Computed values

When PtPd<sub>3</sub> in Pm-3m (using the PtNi<sub>3</sub> cell parameters) is calculated with r2SCAN, the calculated energy band gap is 0.00 eV.
When 3R-MoSe<sub>2</sub> (-1.2% (0001) biaxial strain) is calculated with GFN1-xTB (tight binding) (remark: doubtful: it relaxed to a cell whose proportions differ from the given one's by over 8%), the calculated energy band gap is 1.13 eV. Experimentally, MoSe2 (3-layer polytype, R3m) has an optical gap of 1.51 eV (nanostructure, 2 layers, photoluminescence).
When Al2 Pd1 V1 in P4/mmm, #123 is calculated with HSE06, the calculated energy band gap is 0.00 eV.
When BeHgMg<sub>2</sub>Se<sub>4</sub> in R3m (using the BeHgMg<sub>2</sub>S<sub>4</sub> cell parameters) is calculated with GW (G0W0@r2SCAN), the calculated energy band gap is 2.34 eV.
We ran LDA on LiYRhP in F-43m and found that its calculated energy band gap is 0.85 eV.
We ran r2SCAN0 on B<sub>2</sub>NP in Pmc2<sub>1</sub> (+3.6% (001) biaxial strain) and found that its calculated energy band gap is 2.61 eV.
We ran HSE06 on Pb3 S1 Se1 Te1 in I4mm, #107 and found that its calculated energy band gap is 0.97 eV.
When BaZrF6 in Cmme (+1.5% biaxial strain in the (001) plane) is calculated with mBEEF, the calculated energy band gap is 7.11 eV.
When HfV2PtS8 in C2/m (on the lattice of HfSn2PtS8) is calculated with r2SCAN (remark: doubtful: so small a gap may close between the k-points), the calculated energy band gap is 0.03 eV.
We ran PBEsol on InGa<sub>5</sub>Al<sub>2</sub>P<sub>8</sub> in R3m and found that its calculated energy band gap is 1.07 eV.
When Sb<sub>2</sub>N<sub>4</sub>SeS<sub>3</sub> in Cm is calculated with HSE06+D3(BJ), the calculated energy band gap is 0.00 eV.
When MgLu<sub>2</sub>GeO<sub>6</sub> in R3 (-2.4% (0001) biaxial strain) is calculated with r2SCAN+SOC, the calculated energy band gap is 5.02 eV.
We ran rVV10 on BiSbTe<sub>2</sub>I<sub>2</sub> in Pm and found that its calculated energy band gap is 0.84 eV.
We ran HSE06 on InAl<sub>4</sub>P<sub>4</sub>As in R3m (uniaxially strained by -1% along [1-100]) and found that its calculated energy band gap is 1.79 eV.
We ran HSE06 on Sr<sub>2</sub>SnPbO<sub>6</sub> in Cm and found that its calculated energy band gap is 2.74 eV.
When Al3GaO4 in P1 (-2.4% uniaxial strain along [001]) is calculated with GW (G0W0@HSE06), the calculated energy band gap is 4.54 eV.
When CdZn<sub>2</sub>O<sub>3</sub> in P3m1 is calculated with ωB97X, the calculated energy band gap is 6.30 eV.
When CH<sub>2</sub>ClF in P2<sub>1</sub> (under 2 GPa) is calculated with rVV10, the calculated energy band gap is 5.84 eV.
When InGaAlBSb<sub>4</sub> in P222 is calculated with PBEsol, the calculated energy band gap is 0.00 eV.
When Ag2 Be1 Ge1 S4 in I-42m, #121 is calculated with LDA, the calculated energy band gap is 0.56 eV.
We ran PBEsol+DMFT on WMoIrCo in Pmmm and found that its calculated energy band gap is 0.00 eV.
We ran HSE06 on ordered Mg<sub>0.5</sub>Cd<sub>0.5</sub>Te in I-42d and found that its calculated energy band gap is 2.37 eV.
When CaTl2I4 in C2/m (-2.4% uniaxial strain along [010]) is calculated with HISS, the calculated energy band gap is 3.33 eV.
When SrAgO<sub>2</sub> in C2/m (uniaxially strained by -1.2% along [001]) is calculated with r2SCAN, the calculated energy band gap is 0.83 eV.